How well do first-principles methods describe Mn4SiO4(TeO3)Br2 (P21/m)?

Volume: calculated: r²SCAN+U+rVV10 15.22 Å³/atom | lab: 15.41 Å³/atom (293 K, diffraction)